r2SCAN+U run on BaCu2O4 (#88) finished: bulk modulus = 113 GPa
r2SCAN+rVV10 run on In4O5(NO3)2 (#5) finished: magnetic moment = 0.00 μB/atom
r2SCAN run on Cd2Re2O7 (#227) finished: density = 8.79 g/cm³, energy above competing phases = -2 meV/atom, cohesive energy = 4.92 eV/atom, states at Fermi level = 0.23 per eV per atom [measured: density 8.82 g/cm³ (pyrochlore, single crystal, pycnometry)]
r2SCAN+rVV10 run on Ca6BiSbN2 (#225) finished: density = 4.37 g/cm³, energy above competing phases = 1 meV/atom, cohesive energy = 4.12 eV/atom
PBEsol, with HSE06's band energies run on ZnBe3Se4 (#156), carriers: holes finished: acoustic phonons' share of the holes' resistance, to the nearest 5% = 5 %, holes' density-of-states mass on HSE06's bands = 0.79 mₑ
r2SCAN+U run on NiPtO4 (#10), ISPIN = 1 finished: formation energy = -0.66 eV/atom
r2SCAN run on LiHg2 (P6222) finished: energy above competing phases = 28 meV/atom, states at Fermi level = 0.27 per eV per atom
HSE06 run on Cu2Ti3Nb2O12 (P-1) finished: theoretical least direct gap = 1.79 eV, density = 4.62 g/cm³, energy above competing phases = 45 meV/atom
r2SCAN+U run on Cu2V2O7 (P-1) finished: bulk modulus = 82 GPa [measured: bulk modulus 67 GPa (give or take 8, at room temperature, by x-ray diffraction under pressure, on a single crystal)]
r2SCAN run on MoO2F2 (R32) finished: volume = 17.0 Å³/atom
HSE06 run on Bi2SbAsO8 (#4) finished: theoretical band gap = 4.02 eV
r2SCAN run on BaNi2P8 (#139) finished: theoretical band gap = 0.00 eV
r2SCAN run on rocksalt magnesium selenide (#225), temperature: 300 finished: lattice thermal conductivity along c at 300 K by the Boltzmann equation in r2SCAN = 10.78 W/(m K)
r2SCAN run on K4Cu3Zn4Ge3As13 (#146) finished: magnetic moment = 0.00 μB/atom
r2SCAN+DMFT at 600 K with no U on the anions, paramagnetic run on perovskite SrVO3 finished: energy of the lowest plasmon by DMFT, for the best-conducting or the mean polarisation = 1.57 eV
HSE06 run on ordered Hg0.5Cd0.5As2 (#7) finished: theoretical band gap = 1.27 eV